Simulation summary

Zn2SbTi3O8 (space group R-3m), (10-10) plane strained biaxially by +2%; r²SCAN; cell volume per atom 12 Å³ per atom
C6F15P (space group R-3), P = 6 GPa; MACE-MPA-0+D3(BJ) (machine-learned potential); cell volume per atom 11 Å³ per atom [experiment: C6F15P (R-3) at ambient pressure: volume 12.85 Å³/atom (100 K, diffraction)]
LiInO (space group Pmmm), P = 2.5 GPa; r²SCAN; D_calc 5.923 g/cm³; average nearest-neighbor distance 2.130 Å; average of the 2 shortest interatomic distances from the Li site 2.084 Å
scandium orthotantalate (space group Cmmm), -1% axial strain in the [010] direction; rSCAN; calculated E_g^dir 3.061 eV
GeBiSbTe4, sheet; GGA-PBEsol; electron effective mass m* 0.09 m0
HoSb2O4Cl (space group P4/mmm); HSE; cell volume per atom 16 Å³ per atom
ScZn2PN4 (space group I-4); v2-sregTM; electron effective mass m* 0.46 m0
PTeSe3 (space group P21/m), at 6 GPa; OFR2; calculated bandgap energy 0.0 eV
ordered Sn2PbS0.5Te2.5 (space group P3m1), -1.5% axial strain in the [11-20] direction; PBE0; calculated E_g^dir 1.131 eV
C10H6B2F4N4 (space group C2/m); HSE06+D3(BJ); calculated bandgap energy 5.0 eV
hexagonal lanthanum(III) oxide (space group P-3m1); WC; cell volume per atom 16 Å³ per atom [experiment: La2O3 (Ia-3): volume 18.62 Å³/atom (diffraction)]
Ni4Zr3Ge2Si2 (space group Immm); r²SCAN; formation energy -0.9 eV per atom
Ga2Ag3Sr (space group P6/mmm); r²SCAN; D(E) averaged from about 0.2 eV below to about 0.2 eV above E_F 0.463 states/eV per atom
Al4Cu5Pt (space group P3m1), (0001) plane strained biaxially by -3.6%; GGA-PBEsol; strain energy E_s 33.62 meV atom⁻¹; mean biaxial stress (tension positive) -12.23 GPa
PtSn2WS8 (space group P2/m); r2SCAN+rVV10; D_calc 5.754 g/cm³; average nearest-neighbor distance 2.478 Å; a 6.264 Å; unit-cell parameter b 3.545 Å; lattice parameter c 11.34 Å; angle between the a and c axes of the conventional cell 90.54 °
SnH2Br2 (space group C2/c); r2SCAN+D3(BJ); electron effective mass m* 0.49 m0
Ti2NbCo8Al (space group Fmmm); r²SCAN; maximum first-shell Nb–neighbour separation r_max 2.753 Å
TiPt2Al (space group P4/mmm), -2% biaxial strain in the (001) plane; PET-MAD-S 1.6 (machine-learned potential) (remark: without LO-TO splitting); ω_max(Γ) 344 cm⁻¹
TiFe2In (space group P4/mmm); LDA; magnetization M 0.2 μ_B/atom
Al2IrCoBe8 (space group P-4m2), P = 1.5 GPa; HSE; calculated bandgap energy 0.7 eV
ordered BaMg0.75Zn0.25 (space group P4/mmm); GGA-PBEsol; formation energy -0.1 eV per atom
ordered Ta0.25Nb0.75P2 (space group P1), (001) plane strained biaxially by +1.2%; r²SCAN; strain energy E_s 4.271 meV atom⁻¹; mean biaxial stress (tension positive) 3.650 GPa
GaAuCu2Se4 (space group I-42m); PET-MAD-S 1.6 (machine-learned potential); polycrystalline shear modulus in the Voigt-Reuss-Hill approximation 18.22 GPa; Young's modulus (Voigt–Reuss–Hill average) 50.19 GPa; elastic tensor component C11 81.39 GPa; elastic tensor component C12 62.34 GPa; elastic tensor component C13 60.70 GPa; elastic tensor component C33 83.35 GPa
ordered Mg0.5Hg0.5Te (space group Amm2); GGA-PBEsol; formation energy -0.5 eV per atom
Cd3SbBr3 (space group Pm-3m), (111) plane strained biaxially by -2.4%; HSE; D(E) averaged from about 0.2 eV below to about 0.2 eV above E_F 0.080 states/eV per atom
RbK2Cu3P2 (space group R-3m); GGA-PBEsol; elastic tensor component C13 21.86 GPa; elastic tensor component C33 54.72 GPa; elastic tensor component C44 19.28 GPa; Poisson's ratio (Voigt–Reuss–Hill average) 0.280; longitudinal sound velocity v_l (polycrystalline) 3.650 km/s; transverse sound velocity v_t of the polycrystalline aggregate 2.019 km/s
C2H4N2Se2 (space group P21/c); r2SCAN+D3(BJ); formation energy 0.1 eV per atom
Ga5P2As2Sb (space group R3m); GGA-PBEsol; formation energy -0.3 eV per atom
Ag5Pt3 (space group Cmmm); r²SCAN; formation energy 0.0 eV per atom
CdZn2S3 (space group Cmc21); LAK; electron effective mass m* 0.21 m0
C5H8NO3PSe (space group P21/c); PBEsol+D3 (remark: doubtful: it includes the strain energy of another functional's geometry); formation energy -0.6 eV per atom
TaPt6Pb (space group P4/mmm); PET-MAD-S 1.6 (machine-learned potential); minimum optical phonon frequency ω_min at the Γ point (imaginary modes negative) 52.51 cm⁻¹